DFT results

Sn3SSe2 in Immm
functional: GGA-PBEsol
atomic volume: 25 A^3/atom

Ga5AlSb6 in C222
functional: GGA-PBE
atomic volume: 30 A^3/atom

rock salt lithium chloride
functional: LDA
atomic volume: 15 A^3/atom
observed: volume 17.00 Å³/atom (diffraction)

AgAl in P-6m2, -0.8% biaxial strain in the (0001) plane
functional: PET-OMat-S (machine-learned potential)
atomic volume: 17 A^3/atom
observed: unstrained AgAl (R-3m): volume 17.18 Å³/atom (diffraction)

InGa3O6 in Cm, +2% biaxial strain in the (010) plane
functional: SevenNet-l3i5 (machine-learned potential)
atomic volume: 12 A^3/atom

PbSiN2 in P3m1, +0.5% biaxial strain in the (0001) plane
functional: MACE-MPA-0+D3(BJ) (machine-learned potential)
atomic volume: 16 A^3/atom

cesium silver antimony iodide in P4/mmm, at 6 GPa
functional: PET-OMat-S (machine-learned potential)
atomic volume: 37 A^3/atom

CdO in P63/mmc
functional: optB88-vdW
atomic volume: 18 A^3/atom
observed: CdO (Fm-3m): volume 12.95 Å³/atom (diffraction)